Simulation summary

1. Br₅Ca₄Sb [C2/m], +1.5% axial strain in the [010] direction: hybrid DFT (HSE06) calculated E_gap 2.3 eV
2. O₆SnV₂ [P-31m], spins antiparallel between neighbouring (11-20) planes: hybrid DFT (HSE06) calculated E_gap 1.5 eV
3. MoMnFeAl [F-43m]: HSE12 (remark: doubtful) calculated E_gap 0.3 eV
4. CeGa₃Ir [I4mm]: HISS calculated E_gap 0.0 eV
5. BeZnSe2 [Cc]: GW (G0W0 from r2SCAN) calculated E_gap 3.8 eV
6. F₅Nb [P4/n]: HSE06+D3 calculated E_gap 7.2 eV
7. AlAsIn₂P₂ [Cm], lattice parameters set to In₂GaP₂As values: GW (G0W0 from r2SCAN) calculated E_gap 1.8 eV
8. Ba₂BrGaO₃ [P4/nmm], at p = 9 GPa: vdW-DF3-opt1 calculated E_gap 2.0 eV
9. CLu₄O₃ [Cmmm]: DFT (r2SCAN) calculated E_gap 0.0 eV
10. Cd2Al2SiGeO8F2 [C2], -1.6% uniaxial strain along [010]: DSH calculated E_gap 6.3 eV
11. Pd₁₂TiZr₃ [P-3m1]: DFT (PBEsol) calculated E_gap 0.0 eV
12. Ag2PbSSe2 [Cmc21], on the lattice of Ag2SnSSe2: DFT (PBEsol) calculated E_gap 0.0 eV
13. GaTe₂Tl [Ama2], lattice parameters set to CsGaTe₂ values: DFT (PBEsol) calculated E_gap 0.6 eV; vs lab value: unstrained GaTe2Tl (I4/mcm): band gap 0.84 eV (thermal gap from electrical transport)
14. Ge₄Se₅Sn [Immm], -2% axial strain in the [001] direction: hybrid DFT (HSE06) calculated E_gap 0.0 eV
15. zinc-blende CdSe [F-43m], +0.75% uniaxial strain along [111]: hybrid DFT (HSE06) calculated E_gap 1.5 eV; vs lab value: unstrained CdSe (zincblende, F-43m): band gap 1.68 eV (300 K, direct)
16. CoGa₅Y [P4/mmm], lattice parameters set to UCoGa₅ values: hybrid DFT (HSE06) calculated E_gap 0.0 eV; vs lab value: unstrained CoGa5Y (P4/mmm): band gap 0 eV (a metal, no gap)
17. Cu₃Mn₃Se₈ [R-3m], parallel spins: HISS calculated E_gap 0.0 eV
18. Al₂CdO₄ [P2₁/m]: DFT (LDA) calculated E_gap 2.5 eV
19. CrGaRu [P3m1]: DFT (PBEsol) (remark: doubtful) calculated E_gap 0.0 eV
20. MgO₁₀P₂V₂ [C2/m], -1% axial strain in the [010] direction: hybrid DFT (HSE06) calculated E_gap 3.6 eV
21. C₆H₈Cl₂N₂Pt [P2/c]: DFT (PBEsol) calculated E_gap 1.2 eV
22. KNp₂Se₆ [Immm]: HISS calculated E_gap 0.0 eV
23. C₂₂H₂₄O₄ [P-1]: GW (G0W0 from PBE) calculated E_gap 4.5 eV
24. In₇Pt₄Rh₂Sn [Pm], -0.8% axial strain in the [100] direction: r2SCAN+SOC calculated E_gap 0.0 eV
25. nickeline (AsNi), (10-10) in-plane biaxial strain of -1.5%: DFT (PBEsol) calculated E_gap 0.0 eV; vs lab value: unstrained AsNi (niccolite, P63/mmc): band gap 0 eV (metallic, no gap)
26. AuVZr₂ [P4/mmm]: hybrid DFT (HSE06) calculated E_gap 0.0 eV
27. C₁₆H₈F₂N₂Te₂ [P2₁/c]: r2SCAN+D3(BJ) calculated E_gap 0.0 eV
28. PbIn2O4 [Fd-3m]: hybrid DFT (HSE06) calculated E_gap 3.1 eV
29. C₃CrTa₃W₂ [P3m1], lattice parameters set to Ta₃NbW₂C₃ values: DFT (LDA) calculated E_gap 0.0 eV
30. SeTe₇Zn₈ [Pmm2]: DFT (LDA) calculated E_gap 0.8 eV
31. Cu₅Ta₃ [P4/mmm], (001) in-plane biaxial strain of +2.4%: LDA (VWN) calculated E_gap 0.0 eV
32. Cs₂NiRh₂S₄ [Cmme]: hybrid DFT (HSE06) calculated E_gap 0.7 eV